rigid-ion Morse (force field) predicts that MgZnAl$_4$O$_8$ (Cm) (-1.5% (001) biaxial strain) has a strain energy E$_s$ of 2.561 meV per atom and an average in-plane normal stress (+ tensile, − compressive) of -2.841 GPa.
PBE+D3 gives GaAlPSb (P3m1) (remark: doubtful: the gap is so narrow that the bands may be inverted) an average electron effective mass of 0.20 m₀.
Stillinger-Weber (force field) gives Zn$_5$S$_2$SeTe$_2$ (R3m) (remark: without LO-TO splitting) an ω$_{max}$(Γ) of 440 cm^-1.
PBEsol gives HfTa$_2$C$_3$ (Cmmm) a calculated VBM–CBM gap of 0.00 eV.
r2SCAN+D3(BJ) predicts that LaCuTi$_2$O$_6$ (P4/mmm) has an E$_f$ of -2.94 eV per atom.
EAM (force field) predicts that hcp copper (uniaxial strain ∥ [11$\bar{2}$0]: +3%) has a V/N of 11.9 Å3/atom. In experiments on unstrained Cu (Fm-3m), the volume is 11.50 Å³/atom (diffraction).
rev-vdW-DF2 predicts that Au$_2$NiIn (Pmmm) has a density of states within about 0.2 eV of the Fermi energy of 0.593 states/eV per atom and a ⟨v$_F$⟩ of 4.949 10⁵ m/s.
PET-OMat-S (machine-learned potential) predicts that Zr10Ge7 (P-31m) has a lowest zone-center optical phonon frequency (negative if imaginary) of 85.33 cm^-1.
PBE+D3(BJ) gives AlB$_7$As$_8$ (Pmm2) a V/N of 18.3 Å3/atom.
LDA predicts that W3MoSe4Te4 (Cm) (-0.8% biaxial strain in the (100) plane) has a calculated lowest direct band-gap energy E$_{dir}$ of 0.836 eV.
GLLB-SC gives Mo$_2$S$_3$Se (P$\bar{3}$m1) an average electron effective mass of 0.71 m₀.
PBEsol predicts that Pb$_2$LaTaO$_6$ (C2/m) (remark: doubtful) has a lattice constant c of 6.188 Å.
MACE-MPA-0 (machine-learned potential) gives Ti$_2$ScAlO$_6$ (P4/mmm) (remark: without LO-TO splitting) an ω$_{max}$(Γ) of 881 cm^-1.
PBE predicts that Ti$_2$CCd (P6$_3$/mmc) has a density of states within about 0.2 eV of the Fermi energy of 0.636 states/eV per atom.
LDA gives BaCaZr$_2$O$_6$ (I$\bar{4}$2m) (constrained to the SrCaZr$_2$O$_6$ lattice) a calculated VBM–CBM gap of 3.80 eV.
SevenNet-l3i5+D3(BJ) (machine-learned potential) gives MgZn$_3$O$_4$ (Pmm2) (at 10 gigapascals) a V/N of 11.3 Å3/atom.